DFT-r2SCAN gives Sc2InAlO6 (space group R3) (at a pressure of 2 GPa) a cell parameter a of 5.222 Å, a unit-cell edge length c of 13.94 Å, a ρ of 4.961 g/cm3, a nearest-neighbor distance averaged over all atoms of 1.972 Å, a minimum first-shell distance around O of 1.900 Å and a maximum first-shell bond length around oxygen of 2.275 Å.
DFT-PBEsol gives MgZnSi2O6 (space group R3) (+1.5% biaxial strain in the (10-10) plane, other dimensions held) an electron effective mass m* of 0.37 m_e.
MACE-MPA-0 (machine-learned potential) gives Ca3Ga (space group Fm-3m) (at a pressure of 6 GPa) an atomic volume of 25 Å³ per atom.
PET-OMAD-S (machine-learned potential) predicts that hcp Mg (space group P6_3/mmc) (+3% (10-10) biaxial strain, out-of-plane dimension fixed) has an E(ε) − E(0) of 9.687 meV atom⁻¹ and a mean in-plane stress (negative in compression) of 2.158 GPa.
DFT (LDA) gives cubic perovskite SrSnO3 (-1% strain applied along the [111] axis) an electron effective mass m* of 0.17 m_e.
DFT-PBE gives CuAu-ordered CuInTe2 (remark: without LO-TO splitting) a highest-frequency Γ mode without LO–TO splitting of 169 cm^-1.
rSCAN gives InGa2PAs2 (space group Imm2) a calculated band gap of 0.8 eV.
DFT-PBE predicts that ScFe6Ge6 (space group P6/mmm) (shear strain of +2.25% between the [1-100] and [11-20] directions) has a near-Fermi-level density of states (DOS, window half-width ≈ 0.4 eV) of 0.794 states/eV per atom, an electron spin polarization in an energy window around EF of -22.08 %, a largest on-site spin moment of 1.899 Bohr magnetons, an E(ε) − E(0) of 1.664 meV atom⁻¹ and a τ of 1.688 GPa. Measurements on unstrained ScFe6Ge6 (P6/mmm) find an ordered moment of 1.52 μB (for Fe, 2 K, powder neutron diffraction).
DFT-PBE predicts that Zn2SnGeN4 (space group Pc) (-0.5% isotropic strain within the (010) plane) has a directionally averaged hole effective mass (harmonic mean) of 0.281 m_e, an E(ε) − E(0) of 0.618 meV atom⁻¹ and a mean in-plane stress (negative in compression) of -1.409 GPa.
DFT-PBE gives InAlN2 (space group P3m1) (+1% strain applied along the [0001] axis) (remark: without LO-TO splitting) a highest-frequency Γ mode without LO–TO splitting of 680 cm^-1.
MACE-MPA-0 (machine-learned potential) gives Ni4N (space group P-43m) (remark: without LO-TO splitting) a highest-frequency Γ mode without LO–TO splitting of 632 cm^-1.
r²SCAN+D3(BJ) gives InGaP2 (space group P3m1) (-0.8% isotropic strain within the (0001) plane) a calculated smallest valence-to-conduction band gap at the same k-point of 1.160 eV. In experiments on unstrained Ga0.5In0.5P (alloy, F-43m), the band gap is 1.9 eV (298 K, direct, random alloy (disordered Ga/In)).
DFT-PBE gives CdSrCuO3 (space group Imm2) a near-Fermi-level density of states (DOS, window half-width ≈ 0.2 eV) of 0.120 states/eV per atom.
DFT-HSE06 predicts that Cs2Te (space group Fm-3m) has a calculated smallest valence-to-conduction band gap at the same k-point of 3.360 eV. Experiment gives Cs2Te (Pnma) a band gap of 3.2 eV (p-type).
DFT-r2SCAN gives L10 AuCu (+1% isotropic strain within the (001) plane) a lowest zone-center optical phonon frequency (negative if imaginary) of 140.5 cm^-1.
optB88-vdW predicts that Nb2CN (space group P4/mmm) (+1% isotropic strain within the (001) plane) has a near-Fermi-level density of states (DOS, window half-width ≈ 0.2 eV) of 0.451 states/eV per atom and a mean magnitude of the group velocity on the Fermi surface of 7.794 10⁵ m/s.
rigid-ion Morse (force field) gives MgO (space group R-3m) (+0.5% isotropic strain within the (0001) plane) an E(ε) − E(0) of 0.533 meV atom⁻¹ and a mean in-plane stress (negative in compression) of 1.768 GPa.
DFT-PBE gives MnZnSe2 (space group R3m) (remark: not the ground state) an atomic volume of 25 Å³ per atom.
optB86b-vdW predicts that SnGeSi5C5 (space group Cm) (+2% isotropic strain within the (001) plane) has a near-Fermi-level density of states (DOS, window half-width ≈ 0.4 eV) of 0.160 states/eV per atom.
rSCAN gives MnNiZnSn (space group P4mm) (remark: doubtful: it includes the strain energy of another functional's geometry) a formation energy of 0.0 eV/atom.
DFT (LDA) gives ZnIn2S4 (space group Fd-3m) an atomic volume of 21 Å³ per atom. In experiments on it, the volume is 21.21 Å³/atom (diffraction).
DFT-PBEsol predicts that Nb2TiWO8 (space group Cm) (+0.75% strain applied along the [001] axis) has a near-Fermi-level density of states (DOS, window half-width ≈ 0.4 eV) of 0.324 states/eV per atom, an E(ε) − E(0) of 0.202 meV atom⁻¹ and a uniaxial stress (tension positive) of 0.927 GPa.
DFT-PBEsol gives Y2BiO2 (space group I4/mmm) (+0.75% isotropic strain within the (001) plane) an E(ε) − E(0) of 1.307 meV atom⁻¹ and a mean in-plane stress (negative in compression) of 1.391 GPa.
r²SCAN+D3(BJ) predicts that InB5N6 (space group P-62m) (at a pressure of 2 GPa) has a relative volume change of -4.794 %.